[HISS+SOC] CaSiSeO6 (P312): V/N = 10.8 Å³/atom
[r2SCAN meta-GGA] PtSr2Se (No. 166): V/N = 30.0 Å³/atom
[r2SCAN+D4] CaSrNI (No. 186): V/N = 24.6 Å³/atom
[HISS] Ag4CuZn (No. 12): V/N = 16.2 Å³/atom
[HISS] Sn4SrSe5 (No. 71): V/N = 28.0 Å³/atom
[DFT (PBEsol)] Ni2CdSi2 (No. 139): V/N = 14.2 Å³/atom
[r2SCAN meta-GGA] Mg2NaCsAs2 (No. 99): V/N = 29.1 Å³/atom
[r2SCAN+D3(BJ)] YFBr2 (P63/mmc): V/N = 23.8 Å³/atom
[r2SCAN meta-GGA] Ti3ZrSi4 (No. 8), under uniaxial strain of -1% in the [100] direction: V/N = 15.5 Å³/atom
[DFT-LDA] L10 iron platinum (No. 123), external pressure of 12 GPa: V/N = 12.5 Å³/atom [measured: FePt (P4/mmm) at ambient pressure: volume = 13.80 Å³/atom (diffraction)]
[DFT (PBEsol)] omega-phase titanium, under uniaxial strain of -0.75% in the [0001] direction: V/N = 16.4 Å³/atom [measured: unstrained Ti (P63/mmc): volume = 17.64 Å³/atom (diffraction)]
[MACE-MPA-0+D3(BJ) (machine-learned potential)] Zn2CdHg3O6 (P1): V/N = 15.6 Å³/atom
[optB88-vdW] Ga3AgSr2 (No. 25) (remark: doubtful: it relaxed to a cell whose proportions differ from the given one's by over 8%): V/N = 26.2 Å³/atom
[DFT (PBEsol)] MoK2Cl4Br2 (No. 139): V/N = 27.3 Å³/atom
[PBEsol+D3(BJ)] ZnBeTe2 (No. 160), -1.2% isotropic strain within the (0001) plane: V/N = 23.6 Å³/atom
[HSE06 hybrid DFT] Al4NbTi3 (No. 12): V/N = 16.1 Å³/atom
[DFT (PBEsol)] AlAuO2 (No. 33): V/N = 13.7 Å³/atom
[N12] GaInSe2 (No. 31) (remark: doubtful: it relaxed to a cell whose proportions differ from the given one's by over 8%): V/N = 25.4 Å³/atom
[r2SCAN meta-GGA] Nb3TaPN3 (No. 8): V/N = 12.1 Å³/atom
[DFT (PBEsol)] AlInCu2Au2Ti2 (No. 115): V/N = 15.6 Å³/atom
[r2SCAN meta-GGA] Au8Mn3Cu (C2/m): V/N = 16.6 Å³/atom
[vdW-DF3-opt2] titanium(IV) telluride (No. 194): V/N = 26.5 Å³/atom [measured: TiTe2 (P-3m1): volume = 26.76 Å³/atom (diffraction)]
[DFT (PBEsol)] Tl2Li2SSe3 (No. 5): V/N = 25.8 Å³/atom
[r2SCAN meta-GGA] InZnSr4 (No. 123), under uniaxial strain of -2.4% in the [001] direction: V/N = 38.6 Å³/atom
[SG4] Al3In3Sb2As4 (No. 156), -3% isotropic strain within the (11-20) plane: V/N = 26.5 Å³/atom
[DFT-LDA] Ti6O (P-31m): V/N = 14.4 Å³/atom [measured: volume = 15.43 Å³/atom (diffraction)]
[DFT (PBEsol)] Cu2AgPS4 (No. 31), -0.8% isotropic strain within the (001) plane: V/N = 17.7 Å³/atom
[HSE06 hybrid DFT] PbCsCO3F (No. 187), +1% isotropic strain within the (0001) plane: V/N = 18.6 Å³/atom [measured: unstrained PbCsCO3F (P-6m2): volume = 18.35 Å³/atom (293 K, diffraction)]
[DFT-LDA] SrSb2SnO6 (No. 146) (remark: doubtful: it relaxed to a cell whose proportions differ from the given one's by over 8%): V/N = 14.8 Å³/atom
[r2SCAN meta-GGA] Au2RbKCs2P2 (No. 6): V/N = 32.6 Å³/atom
[DFT (PBEsol)] In2TlCsI4 (No. 10), under uniaxial strain of +1% in the [010] direction: V/N = 43.8 Å³/atom
[PET-MAD-S 1.6 (machine-learned potential)] AuCs4HCl2 (No. 10), under uniaxial strain of +0.5% in the [010] direction: V/N = 41.7 Å³/atom